Co<sub>2</sub>La<sub>6</sub>N (C2/m) / PET-OMAD-S (machine-learned potential) / volume: 25.4 Å³/atom
NaLiBeGeSe4 (I-4) / MACE-MPA-0+D3(BJ) (machine-learned potential) / volume: 22.1 Å³/atom
pyrite-type palladium diarsenide / PBEsol / volume: 17.9 Å³/atom; vs measured: volume 17.87 Å³/atom (diffraction)
Cu<sub>2</sub>CoTi (P4/mmm) / HSE06 / volume: 12.2 Å³/atom
Ag<sub>2</sub>Te<sub>2</sub>S (C2/m) / SG4 / volume: 25.9 Å³/atom
LaInZnTe3 (P21/m) / PET-MAD-S 1.6 (machine-learned potential) / volume: 35.9 Å³/atom
NiCo<sub>3</sub>W<sub>3</sub>NbGe<sub>4</sub> (Pm) / PBEsol / volume: 13.3 Å³/atom
HfV2P (Cmcm) / PBEsol / volume: 14.5 Å³/atom
Al<sub>3</sub>Cu<sub>2</sub>Ru (P4/mmm) / r2SCAN+rVV10 / volume: 13.0 Å³/atom
Sn<sub>4</sub>Au<sub>2</sub>Ni (C2/m) / r2SCAN+rVV10 / volume: 21.5 Å³/atom
lanthanum fluoride (P6<sub>3</sub>/mmc) / HSE06 / volume: 13.8 Å³/atom; vs measured: volume 13.70 Å³/atom (diffraction)
C40 vanadium digermanide (P6<sub>4</sub>22) / r²SCAN / volume: 14.4 Å³/atom
Ca<sub>4</sub>Sr<sub>2</sub>Ba (P3m1) / PET-MAD-S 1.6 (machine-learned potential) / volume: 49.5 Å³/atom
In8AlGaP6Sb4 (C2) / r²SCAN / volume: 28.1 Å³/atom
Al<sub>2</sub>Au<sub>3</sub> (Pnma) / r²SCAN / volume: 17.7 Å³/atom
Zr<sub>2</sub>Ge (P-62m) / PBEsol / volume: 19.8 Å³/atom
ZrNb<sub>8</sub> (C2/m) / PBEsol / volume: 17.9 Å³/atom
Y<sub>2</sub>Se<sub>2</sub>Te (Immm) / PET-OMAD-S (machine-learned potential) / volume: 30.7 Å³/atom
OsSbTe (P2<sub>1</sub>/c) / HSE06 / volume: 22.0 Å³/atom
Cr<sub>2</sub>VC<sub>2</sub> (Cmc2<sub>1</sub>) / PET-OMat-S (machine-learned potential) / volume: 9.2 Å³/atom; vs measured: Cr2VC2 (Cmcm): volume 9.27 Å³/atom (diffraction)
Sn<sub>2</sub>Ca<sub>2</sub>AsP (P4mm) / PET-OMAD-S (machine-learned potential) / volume: 25.7 Å³/atom
AuZnPt<sub>2</sub> (C2/c) / r2SCAN+SOC / volume: 15.4 Å³/atom
Ni<sub>3</sub>Pt<sub>2</sub>CoFe (P2/m) / PBEsol / volume: 12.2 Å³/atom
Ir<sub>2</sub>LaGeSi (I4mm) / r²SCAN / volume: 18.2 Å³/atom